formula & symmetry & system & measured & theory & remark & result \\
\hline
strontium trisulfide (SrS3) & P-421m, No. 113 & (100) slab, t_film = 13.3 Å & - & DFT-PBEsol & - & calculated minimum direct band gap 1.264 eV \\
La9In3C2 & P-3m1, No. 164 & neutral vacancy on the lanthanum sublattice (V_La) (14-fold site), supercell size: 28 atoms, reference: pure elements & - & r2SCAN+SOC & - & ΔEf 2.10 eV \\
AgP2BiS6 & P-1, No. 2 & - & band gap 1.7 eV (powder, 295 K, diffuse reflectance) & DFT-PBEsol & - & calculated largest eigenvalue gap in the neighborhood of the Fermi level 1.063 eV; calculated energy of the lowest unoccupied state relative to the highest occupied state 1.063 eV \\
SrRh5P2 & Immm, No. 71 & - & - & vdW-DF3-opt2 & - & average DOS within approximately ±0.4 eV of the Fermi level 0.616 states/eV per atom \\
NaLi2Ba3SbBi2 & Amm2, No. 38 & - & - & DFT-HSE06 & - & calculated bandgap 1.19 eV \\
TlSe-type InGaTe2 & - & nickel at the indium position (Ni_In), on 1 of 8 sublattice sites & - & DFT-r2SCAN & - & cell parameter a 8.415 Å; lattice parameter c 6.771 Å; ΔV_atom/V_atom -3.190 % \\
VSn2S5Se & Cm & sheet, 1 layer & - & rVV10 & - & E_form -0.46 eV per atom \\
Rb2NaCuF6 & Fm-3m, No. 225 & cadmium at the copper position (Cd_Cu), on 1 of 4 sublattice sites & - & DFT-PBEsol & doubtful: the moment doesn't fit the electron count, so bands are partly filled on this k-mesh & cell spin magnetic moment 5.761 μ_B; largest single-site spin moment (m_max) 0.999 μ_B \\
HfTiNbPd & P4mm, No. 99 & (110) slab, t_film = 9.2 Å & - & MVS & - & average DOS within approximately ±0.2 eV of the Fermi level 1.098 states/eV per atom \\
HfPtSi & Pnma & Ag substituting for Hf, 1 in 8 & - & DFT-PBEsol & - & calculated energy of the lowest unoccupied state relative to the highest occupied state 0.000 eV \\
In5AlP3As3 & P1 & Sb substituting for P (site 3 of 3), 1 in 6 & - & DFT-HSE06 & - & calculated largest eigenvalue gap in the neighborhood of the Fermi level 0.951 eV; calculated energy of the lowest unoccupied state relative to the highest occupied state 0.951 eV \\
Zr13V2Ni12Al3 & P1, No. 1 & closely spaced impurity pair & - & DFT-PBEsol & - & minimum V–V separation 3.301 Å \\